Calculated properties

At the r²SCAN level, niobium molybdenum nitride (NbMoN) (P4/nmm) shows a density of states within about 0.2 eV of the Fermi level of 0.292 states/eV per atom, a Drude plasma energy (mean over directions) of 5.568 eV, a Drude plasma energy (in the basal plane) of 6.615 eV, a resistivity times mean free path, ρλ (mean over directions) of 12.40 10⁻¹⁶ Ω m², a resistivity times mean free path, ρλ (in the basal plane) of 8.872 10⁻¹⁶ Ω m² and a resistivity times mean free path, ρλ (along c) of 60.44 10⁻¹⁶ Ω m².

In experiments on unstrained ScCo2Sn (Fm-3m), the ordered moment is 0.55 μB (for Co, magnetization at 5 K). At the MS1 level, ScCo2Sn (Fm-3m) (+3% biaxial strain in the (001) plane, other dimensions held) shows a density of states within about 0.2 eV of the Fermi level of 1.009 states/eV per atom, a mean Fermi velocity of 2.585 10⁵ m/s, a spin polarisation near the Fermi level of -52.19 % and a largest spin moment on one atom of 1.317 μB.

At the PBEsol level, intermetallic AuAg4 (Immm) shows a density of states within about 0.2 eV of the Fermi level of 0.241 states/eV per atom, a shear modulus (Hill average) of 35.35 GPa, a Young's modulus (Hill average) of 97.24 GPa, a Poisson's ratio (Hill average) of 0.376, a longitudinal speed of sound in a polycrystal of 3.767 km/s and a transverse speed of sound in a polycrystal of 1.681 km/s.

According to r²SCAN, intermetallic CaZnAuAl (Cmc21) has a density of states within about 0.2 eV of the Fermi level of 0.374 states/eV per atom.

At the HSE06 level, intermetallic Ir5LiAl4 (P4/mmm) (keeping the Ir5ZnAl4 lattice) shows a density of states within about 0.2 eV of the Fermi level of 0.152 states/eV per atom.

At the vdW-DF-C09 level, TiPdGeSi (Pmn21) shows a density of states within about 0.2 eV of the Fermi level of 0.472 states/eV per atom.

At the PBEsol level, Hf3ZrCN3 (Pm-3m) ((110) biaxial strain, ε = -0.8%) shows a density of states within about 0.2 eV of the Fermi level of 0.272 states/eV per atom, an energy relative to the unstrained cell of 2.703 meV/atom and a mean in-plane stress, positive in tension of -4.665 GPa.

At the HSE06 level, intermetallic Ir5CuAl4 (P4/mmm) (keeping the Ni5CuAl4 lattice) shows a density of states within about 0.2 eV of the Fermi level of 0.151 states/eV per atom.

According to r²SCAN, intermetallic Rh2CuZn3 (Cmmm) (keeping the Rh2AgZn3 lattice) has a density of states within about 0.2 eV of the Fermi level of 0.177 states/eV per atom.

According to r²SCAN, silver oxide (AgO) (P42/mmc) has a density of states within about 0.2 eV of the Fermi level of 0.436 states/eV per atom, a mean Fermi velocity of 3.564 10⁵ m/s, a Drude plasma energy (mean over directions) of 3.328 eV, a Drude plasma energy (in the basal plane) of 2.904 eV, a Drude plasma energy (along c) of 4.045 eV and a resistivity times mean free path, ρλ (mean over directions) of 17.65 10⁻¹⁶ Ω m².

According to HSE06, moncheite (PtTe2) (+0.5% [11-20] uniaxial strain) has a density of states within about 0.2 eV of the Fermi level of 0.312 states/eV per atom, a mean Fermi velocity of 5.392 10⁵ m/s, an energy relative to the unstrained cell of 0.240 meV/atom and a uniaxial stress, positive in tension of 0.602 GPa.

According to PBEsol, anti-NiAs-type NbN (-1.5% [1-100] uniaxial strain) has a density of states within about 0.2 eV of the Fermi level of 0.199 states/eV per atom, a mean Fermi velocity of 4.681 10⁵ m/s, an energy relative to the unstrained cell of 3.880 meV/atom and a uniaxial stress, positive in tension of -8.013 GPa.

At the HSE06 level, potassium strontium hafnium oxide (KSrHf2O6) (P4/mmm) shows a density of states within about 0.2 eV of the Fermi level of 0.451 states/eV per atom.

According to TM, intermetallic Mn3MoRu2 (P4/mmm) (remark: doubtful) has a density of states within about 0.2 eV of the Fermi level of 0.832 states/eV per atom, a spin polarisation near the Fermi level of 67.11 % and a largest spin moment on one atom of 2.944 μB.

According to PBEsol, YRuSi (P4/nmm) has a density of states within about 0.2 eV of the Fermi level of 0.669 states/eV per atom, a shear modulus (Hill average) of 62.69 GPa, a Young's modulus (Hill average) of 158.8 GPa, an elastic constant C11 of 219.3 GPa, an elastic constant C12 of 76.18 GPa and an elastic constant C13 of 72.84 GPa.

According to mBEEF, indium platinum telluride (InPt2Te3) (P-3m1) has a density of states within about 0.2 eV of the Fermi level of 0.395 states/eV per atom.

At the LDA level, SnCd3SSe3 (R3m) (keeping the SnGe3SSe3 lattice) shows a density of states within about 0.2 eV of the Fermi level of 0.138 states/eV per atom.

At the LDA level, silver titanium arsenide (AgTi2As3) (P-4m2) shows a density of states within about 0.2 eV of the Fermi level of 0.501 states/eV per atom.

According to AM05, Ta2GaC MAX phase (P63/mmc) (-2.4% biaxial strain in the (0001) plane) has a density of states within about 0.2 eV of the Fermi level of 0.349 states/eV per atom, an energy relative to the unstrained cell of 17.39 meV/atom and a mean in-plane stress, positive in tension of -8.668 GPa.

According to r²SCAN, intermetallic Nb2Ni (I4/mcm) (biaxially strained by +2.4% in the (100) plane, cell otherwise fixed) has a density of states within about 0.2 eV of the Fermi level of 1.125 states/eV per atom, an energy relative to the unstrained cell of 23.83 meV/atom and a mean in-plane stress, positive in tension of 9.671 GPa.

At the LDA level, yttrium platinum phosphide (YPtP) (P-6m2) shows a density of states within about 0.2 eV of the Fermi level of 0.389 states/eV per atom and a mean Fermi velocity of 5.330 10⁵ m/s.

According to r²SCAN, ordered Zn0.75Mg0.25 (P63/mmc) (keeping the Zn3Al lattice) has a density of states within about 0.2 eV of the Fermi level of 0.285 states/eV per atom.

Experiment gives Fe3Ga (Fm-3m) an ordered moment of 2.5 μB (for Fe). According to LDA, intermetallic Fe3Ga (Immm) has a density of states within about 0.2 eV of the Fermi level of 1.204 states/eV per atom, a mean Fermi velocity of 1.803 10⁵ m/s, a spin polarisation near the Fermi level of -1.36 % and a largest spin moment on one atom of 1.762 μB.

At the vdW-DF2 level, intermetallic Pt2Cu2InSn (I4mm) shows a density of states within about 0.2 eV of the Fermi level of 0.398 states/eV per atom.